the InGaPAs(112̄0) surface in P3m1, no. 156 (4.1 Å slab) was studied in PBE+D4 (remark: doubtful: it includes the strain energy of another functional's geometry), where its surface energy equals 0.59 J/m2.
Within GGA-PBEsol, a (110) film of NiPt (approximately 8 Å thick, {100} in cubic notation, with copper replacing the outermost platinum) is found to have a magnetic moment of 0.40 μB/atom.
the zinc-blende GaBi(110) surface (11.2 Å slab) was studied in GGA-PBEsol (remark: doubtful: the k-points may have missed a band edge, or a crossing of bands), where its work function equals 4.04 eV.
Within HSE06 hybrid DFT, the (11-20) surface of HfZr2S6 in P-3m1 (9.4 Å film) is found to have an electron affinity of 4.58 eV.
Within GGA-PBEsol, the rutile-type OsO₂(001) surface (6.4 Å slab) is found to have a surface energy of 2.34 J/m2.
Within GGA-PBEsol, HfSi3O8 in Immm is found to have a mean distance from Hf to its 6 nearest neighbours of 2.012 Å.
Within GGA-PBEsol, a neutral N vacancy (site 5 of 8) in GeSi₅N₈ in Pm, no. 6 (28-atom host supercell) (remark: doubtful) is found to have a net spin moment of the cell of 0.499 μB and a largest spin moment on one atom of 0.070 μB.
In the lab, AgCuS (Pmc21) shows a volume of 17.63 Å³/atom (120 K, diffraction). Within GGA-PBEsol, AgCuS in Pnma, no. 62 is found to have a volume of 17.0 Å³/atom.